DFT results

## trigonal B2NP (P3m1, no. 156), (0001) in-plane biaxial strain of -0.75%
PET-OMat-S (machine-learned potential) results
strain-induced change in total energy: 1.395 meV per atom
mean in-plane stress σ∥ (positive = tensile): -3.541 GPa

## trigonal Nb2TaC3 (P-3m1, no. 164)
DFT (PBEsol) results
cell length a: 3.143 angstrom
c: 7.707 angstrom
crystallographic density Dx: 10.14 g/cm3
mean distance to the closest neighbouring atom: 2.217 angstrom

## α-Bi2Mg3
DFT (PBEsol) results
second-order elastic constant C44: 13.82 GPa
Voigt-Reuss-Hill Poisson ratio ν_VRH: 0.330
vL (polycrystal): 3.210 km s⁻¹
transverse elastic wave velocity in the polycrystal: 1.619 km s⁻¹
Debye temperature from elastic constants: 178.9 K
experiment: longitudinal speed of sound = 3.12 km/s (polycrystal, resonant ultrasound spectroscopy), transverse speed of sound = 1.522 km/s (polycrystal, resonant ultrasound spectroscopy), Debye temperature = 175 K (single crystal, calorimetric, T^3 term of low-temperature heat capacity)

## ceria (CeO2) (Fm-3m), -2% biaxial strain in the (001) plane
DFT (PBEsol) results
cell volume per atom: 12.7 Å³/atom
experiment: unstrained CeO2 (Fm-3m): volume = 13.20 Å³/atom (diffraction)

## MgCdSe2 (R-3m)
PBEsol on HSE06 bands + spin-orbit coupling results
orientation-averaged electron mobility at 300 K: 165.6 cm²/Vs
μn (⊥ c, T = 300 K): 163.3 cm²/Vs
300 K electron mobility along the crystallographic c-axis: 170.1 cm²/Vs
Tr(μh)/3 at T = 300 K: 20.34 cm²/Vs
mobility of holes parallel to the basal plane at T = 300 K: 24.48 cm²/Vs
c-axis hole mobility at 300 K: 12.07 cm²/Vs

## tetragonal Al4CuRh (I422, no. 97)
SevenNet-l3i5 (machine-learned potential) results
bulk modulus: 120 GPa

## ScAlN2 (P-4m2)
DFT (PBEsol) results
second-order elastic constant C33: 227.1 GPa
second-order elastic constant C44: 70.94 GPa
Voigt-Reuss-Hill Poisson ratio ν_VRH: 0.345
vL (polycrystal): 8.553 km s⁻¹
transverse elastic wave velocity in the polycrystal: 4.163 km s⁻¹
Debye temperature from elastic constants: 603.8 K

## layered NbLiO2
DFT (PBEsol) results
remark: doubtful
lattice thermal conductivity at 300 K, averaged over x, y and z: 21.60 W/mK
κL perpendicular to c at 300 K: 29.85 W/mK
c-axis phonon thermal conductivity κph at T = 300 K: 5.117 W/mK
κl,avg (300 K, no isotope scattering): 21.96 W/mK